| crystal | space group | theory | unit cell dimension a [Å] | lattice parameter b [Å] | c [Å] | density ρ [g/cm^3] | ⟨dNN⟩ [Å] | angle between the a and c axes of the conventional cell [deg] | experiment |
|---|---|---|---|---|---|---|---|---|---|
| C4H8CuN2O4 | P21/c | HSE06+D3 | 9.395 | 5.077 | 14.07 | 2.238 | 1.164 | 110.6 | a = 9.427 Å (single crystal, 298 K, single-crystal X-ray diffraction, on the paper's own axes) |